Q: What does rSCAN give for SnCu₂Ag [P-6m2, no. 187]?
A: The density of electronic states g(E) within roughly 0.2 eV on either side of the Fermi level is 0.395 states/eV per atom and the average electron speed at the Fermi level is 9.919 10⁵ m/s.

Q: What does rigid-ion Morse (force field) give for ZnGeO3 [C2/c] (+2.4% uniaxial strain along [001])?
A: The E_strained − E_unstrained is 3.500 meV/atom and the uniaxial stress (tension positive) is 3.524 GPa.

Task: estimate the hybrid DFT (HSE06) result for Pb2HfTiO6 [P4mm].
Answer: computed minimum direct band gap 3.463 eV

Measurements on AlGaO3 (alloy, R-3c) find a band gap of 6.45 eV (film, XPS energy-loss onset).
Task: estimate the hybrid DFT (HSE06) result for AlGaO₃ [R3c, no. 161].
Answer: computed electronic band gap 5.79 eV

Task: estimate the MACE-MPA-0 (machine-learned potential) result for VAlO3 [R-3] (-4.5% biaxial strain in the (0001) plane).
Answer: atomic volume 9.2 Å³ per atom

Task: estimate the DFT (LDA) result for GaS [R-3m, no. 166].
Answer: lowest zone-center optical phonon frequency (negative if imaginary) 72.91 1/cm

Q: What does SevenNet-0 (machine-learned potential) give for AlScGa₂O₆ [R3, no. 146] (75% unlike-species pairs, R3 ordering)?
A: The atomic volume is 10.2 Å³ per atom.

Q: What does vdW-DF-cx give for CoRuNb₂ [P4/mmm, no. 123]?
A: The density of electronic states g(E) within roughly 0.4 eV on either side of the Fermi level is 1.062 states/eV per atom and the maximum atom-resolved spin moment is 1.177 Bohr magnetons.

Task: estimate the PBE+U result for Cr₆VSr₄O₁₆ [Imm2, no. 44].
Answer: atomic volume 17.4 Å³ per atom

Task: estimate the DFT (PBEsol) result for ScTaIn2As2 [F222] (+1.5% biaxial strain in the (001) plane).
Answer: largest As–ligand distance in the first coordination shell 3.110 Å and out-of-plane strain normal to (001) -0.738 %

When Si (Fd-3m) is measured, the highest zone-centre phonon is 520 cm⁻¹ (Raman scattering).
Q: What does GFN1-xTB (tight binding) give for bct Si [I4/mmm, no. 139] (remark: without LO-TO splitting)?
A: The top zone-centre optical mode is 467 1/cm.

Task: estimate the DFT (LDA) result for Hg₄CBr₄ [I4/mmm, no. 139] (remark: doubtful: it includes the strain energy of another functional's geometry).
Answer: E_form 0.16 eV/atom

Task: estimate the MACE-MPA-0 (machine-learned potential) result for a sheet of VPBr (+2% biaxial strain in its plane).
Answer: E_strained − E_unstrained 5.213 meV/atom and mean in-plane stress (σxx + σyy)/2 (negative in compression) 1.229 N/m

Q: What does DFT (PBE) give for BiZr₂As₃S₁₂ [Pm, no. 6]?
A: The computed minimum direct band gap is 0.914 eV.

Q: What does DFT (PBE) give for InScC₃N₆ [R3c, no. 161]?
A: The computed minimum direct band gap is 2.761 eV.

Task: estimate the DFT (PBEsol) result for hexagonal-diamond Ge [P6₃/mmc, no. 194].
Answer: lowest zone-center optical phonon frequency (negative if imaginary) 48.31 1/cm

Q: What does SCAN give for RuPt₂CoSi₄ [Pm, no. 6]?
A: The computed electronic band gap is 0.00 eV.

Task: estimate the DFT (r2SCAN) result for a freestanding sheet of FeI₂ (biaxial in-plane strain ε = +2%) (remark: not the ground state).
Answer: net spin moment 1.33 μB per atom

Q: What does SevenNet-l3i5 (machine-learned potential) give for AlInSc₂O₆ [R3, no. 146] (54% unlike-species pairs, R3 ordering)?
A: The E_form is -2.85 eV/atom.

Q: What does DFT (PBEsol) give for Ta₂Zr [I4/mmm, no. 139] (ε_[001] = +1.5%, uniaxial)?
A: The lowest zone-center optical phonon frequency (negative if imaginary) is 137.3 1/cm.

Q: What does DFT (r2SCAN) give for SnPdCuAg [Pm, no. 6] ((100) plane strained biaxially by -2.4%)?
A: The density of electronic states g(E) within roughly 0.2 eV on either side of the Fermi level is 0.329 states/eV per atom, the E_strained − E_unstrained is 9.252 meV/atom and the mean in-plane stress (negative in compression) is -3.711 GPa.

Task: estimate the DFT (PBE) result for ZrN [P6₃/mmc, no. 194].
Answer: density of electronic states g(E) within roughly 0.2 eV on either side of the Fermi level 0.346 states/eV per atom and average electron speed at the Fermi level 5.676 10⁵ m/s

Q: What does DFT (LDA) give for SnZrS₃Se [P3m1, no. 156] (ε_[1-100] = +1.5%, uniaxial)?
A: The computed electronic band gap is 0.26 eV.

Task: estimate the DFT (PBE) result for InSb₃STe₂Se₃ [Cm, no. 8] (remark: doubtful: it includes the strain energy of another functional's geometry).
Answer: E_form -0.19 eV/atom